compound, symmetry, case, experimental value, functional, remark, electron affinity [eV]
B1 LiCl(110) slab, -, 16.1-Å-thick slab, -, PBE+D3, -, 1.1
beta-Si₃N₄(0001) slab, -, 5.8-Å-thick slab, Si3N4 (amorphous): electron affinity 2 eV, LDA, -, 4.2
gallium selenide GaSe, -, "2D sheet, biaxially strained in-plane by -1%", -, r2SCAN+SOC, -, 3.4
zinc-blende AlN(110) slab, -, 10.8-Å-thick slab, AlN (P63mc): electron affinity 1.9 eV, r2SCAN, -, 2.7
PbCdSSe, P63mc, "(10-10) surface, 3.6 Å film", -, PBE, -, 3.7
hexagonal tin germanide SnGe(101̄0) slab, P6₃mc, 11.2-Å-thick slab passivated with hydrogen, -, PBE+D3, -, 3.9
aluminum arsenide AlAs, -, "(110) facet, 12.2-Å-thick slab", AlAs (F-43m): electron affinity 3.5 eV (300 K), HSE06@PBE, -, 4.0
anatase HfO₂(110) slab, I4₁/amd, 5.6-Å-thick slab, HfO2 (phase not stated): electron affinity 2.7 eV, BLYP, -, 2.4
trigonal Cd₂SSe(112̄0) slab, P3m1, 4.3-Å-thick slab, -, HSEsol, -, 3.6
orthorhombic SnGeO₄(010) slab, Cmmm, 9.8-Å-thick slab, -, PBE+D3(BJ), -, 6.3
orthorhombic tungsten molybdenum oxide WMoO₆, Pmc2₁, "2D sheet, 2L", -, r2SCAN+rVV10, doubtful, 8.0
monoclinic GeSi₃(100) slab, C2, 10.1-Å-thick slab passivated with hydrogen, -, PBEsol, -, 3.9
orthorhombic In₂BAs₃(100) slab, Imm2, 5.9-Å-thick slab, -, RPBE, -, 4.3
hexagonal tungsten sulfide WS₂, P6₃/mmc, "2D sheet, 3L", "WS2 (R3m): electron affinity 3.62 eV (film, 1 layer, inverse photoemission with UPS)", rev-vdW-DF2, -, 4.2
Li4CdP2, R-3m, "(11-20) surface, 4.4 Å film", -, PBE+D3(BJ), -, 2.4
Bi₃SbTe₆, -, "neutral tellurium vacancy (site 5 of 6) in a sheet, 20-atom simulation cell", -, PBE+D3, doubtful, 4.3
akimotoite (MgSiO₃), -, "(0001) facet, 4.6-Å-thick slab", -, PBEsol, -, 1.2
trigonal In₂AlP₂Sb(112̄0) slab, P3̄m1, 3.8-Å-thick slab, -, r2SCAN, -, 4.7
magnesium oxide MgO, -, "(001) facet, 17.0-Å-thick slab", MgO (Fm-3m): electron affinity 1 eV, r2SCAN, -, 1.2
alpha-cristobalite SiO₂(001) slab, P4₁2₁2, 5.3-Å-thick slab, SiO2 (amorphous): electron affinity 0.9 eV (298 K), PBEsol, -, 4.4
NaKCl2, R-3m, "(11-20) surface, 10.6 Å film", -, LDA, -, 2.1
trigonal CdBrI, P3m1, "2D sheet, 1-layer", -, PBE+D3, doubtful, 3.9
monoclinic HfPtSSe₃, Cm, "2D sheet, 2L", -, r2SCAN, doubtful, 4.9
SnSb₂Te₄, -, "substitutional bismuth on the antimony site in a sheet, 1 in every 8 substituted", -, rSCAN, -, 4.3